W3C15As2O15 (P-1): theory against experiment

Volume
- calculated, r2SCAN+rVV10: 16.13 Å³/atom
- experiment: 17.04 Å³/atom (diffraction)